Computed values

TaRu3 in Pm-3m, dilute Nb solute
functional: DFT (PBEsol)
Ta-site substitutional solution enthalpy of Nb: -0.65 eV
solution energy of Nb on the Ta site at saturation: 0.00 eV
misfit volume of substitutional niobium on the tantalum sublattice: -0.1 Å^3

Cd(IO₃)F in No. 19
functional: HSE06 hybrid DFT
calculated smallest direct gap: 5.57 eV
volumetric mass density: 5.70 g/cm^3
E_compound − E_competing phases: -19 meV atom⁻¹

GdZnGa in No. 194, (101̄3) face
functional: r2SCAN meta-GGA
γ_surf: 1.2 J/m^2

ScRu₂Sb in No. 225, (331) face
functional: r²SCAN+rVV10
γ_surf: 2.4 J/m^2

distorted infinite-layer CaFeO₂, Hᵢ
functional: r²SCAN+U
change in cell volume induced by one extra hydrogen atom: 3.1 Å^3

Ho₄OsTe in No. 11
functional: r²SCAN+rVV10
G-modulus: 29 GPa
Young's modulus: 76 GPa

cubic Mg₃N₂
functional: the study of doping limits (r²SCAN, against HSE06's band edges)
n-type Fermi-level pinning position below the conduction band edge: -1.40 eV
lowest Fermi level attainable by p-type doping, referenced to the VBM: 0.86 eV
lesser of the p-type doping limit above EV and the n-type doping limit below EC: -1.40 eV

CdAlSbTe in No. 29
functional: r²SCAN+rVV10
volumetric mass density: 5.11 g/cm^3
E_compound − E_competing phases: 10 meV atom⁻¹
energy of cohesion: 2.96 eV atom⁻¹

Ba₇B₄S₁₃ in No. 15
functional: r2SCAN meta-GGA
net magnetization: 0.0 Bohr magnetons per atom

ScAlN2 in Pmc21, (120) surface
functional: r2SCAN meta-GGA
γ_surf: 1.8 J/m^2

NdAuGa₃ in No. 107, (112) face
functional: r2SCAN meta-GGA
γ_surf: 0.9 J/m^2

MnNi₃Ga in No. 15, (110) face
functional: r2SCAN meta-GGA
γ_surf: 2.0 J/m^2

Y₃MgO in No. 221, (221) face
functional: r2SCAN meta-GGA
electron work function: 3.3 eV

Hf₃Pd₄P₃ in No. 62, (001) face
functional: r2SCAN meta-GGA
remark: on (001), S next to Pd, H to Hf and Pd
r²SCAN co-adsorption energy of adjacent H₂S fragments: -2.11 eV

Ca2Ge in Fm-3m
functional: HSE06 hybrid DFT
calculated energy band gap: 1.0 eV

Pd₅Al in No. 62
functional: r2SCAN meta-GGA
G-modulus: 54 GPa
Young's modulus: 147 GPa

VFe₃Si₂ in No. 164
functional: r2SCAN meta-GGA
G-modulus: 143 GPa
Young's modulus: 357 GPa

MnSiO₃ in No. 14
functional: r²SCAN+U
largest atomic magnetic moment: 4.23 μB
magnetization: 0.00 T
ferromagnetic stabilization energy relative to the lowest competing magnetic order: -15 meV per magnetic atom

Fe6CoGe in R-3m
functional: r2SCAN meta-GGA
bulk modulus K: 178 GPa

AlHf₃N₂ in No. 194
functional: DFT (PBEsol)
G-modulus: 135 GPa
Young's modulus: 327 GPa

ZrPdSi in No. 62, (101) face
functional: r2SCAN meta-GGA
electron work function: 3.7 eV

NpCoPt in No. 74
functional: r2SCAN meta-GGA
E_f: -0.5 eV atom⁻¹

Cu₂HgGeSe₃S in No. 8, (010) face
functional: r2SCAN meta-GGA
remark: on the CuSe side of (010), C next to Cu, H to Cu and Se
DFT-r2SCAN reaction barrier for CH₄ dissociation starting from the free molecule and clean surface: 1.687 eV
r2SCAN CH₄* dissociation barrier: 1.79 eV
ETS(CH₄ dissociation, r²SCAN): 1.69 eV

D024 ZrPd₃ in No. 194
functional: r2SCAN meta-GGA
E_f: -0.8 eV atom⁻¹
experiment: formation enthalpy -338 kJ/mol

Ag8PbCd3Si4Te8Se8 in C2
functional: r²SCAN+rVV10
atomic volume: 28 Å³/atom

Nd₂NiRu in No. 11, (100) face
functional: r2SCAN meta-GGA
remark: on (100), S next to Nd and Ni, H to Ru
r²SCAN co-adsorption energy of adjacent H₂S fragments: -3.06 eV

cubic HfO₂ in No. 225
functional: r²SCAN0
calculated energy band gap: 6.5 eV
experiment: HfO2 (monoclinic, P21/c): band gap 5.8 eV

6H-perovskite Ba₃InRu₂O₉
functional: r2SCAN meta-GGA
E_f: -2.2 eV atom⁻¹

LiZr₂N₃ in No. 71
functional: r2SCAN meta-GGA
bulk modulus K: 189 GPa

LiTaWO₆ in No. 146
functional: r²SCAN+rVV10
volumetric mass density: 7.55 g/cm^3
E_compound − E_competing phases: 32 meV atom⁻¹
energy of cohesion: 6.61 eV atom⁻¹

K2UO4 in I4/mmm
functional: r2SCAN meta-GGA
bulk modulus K: 67 GPa

Rb₂Ta₁₅O₃₂ in No. 148
functional: a learned potential, on slabs that it relaxed and DFT didn't
area-weighted surface energy of the Wulff shape (MLIP-relaxed slabs, no DFT relaxation): 1.43 J/m^2
surface area share of the dominant form in the equilibrium morphology (slabs relaxed by ML potential, not DFT): 24 %
Wulff shape flatness (MLIP-relaxed slabs, no DFT relaxation): 1.21
equilibrium crystal shape (ECS) elongation from MLFF-relaxed slabs without DFT relaxation: 1
Wulff shape sphericity (MLIP-relaxed slabs, no DFT relaxation): 0.95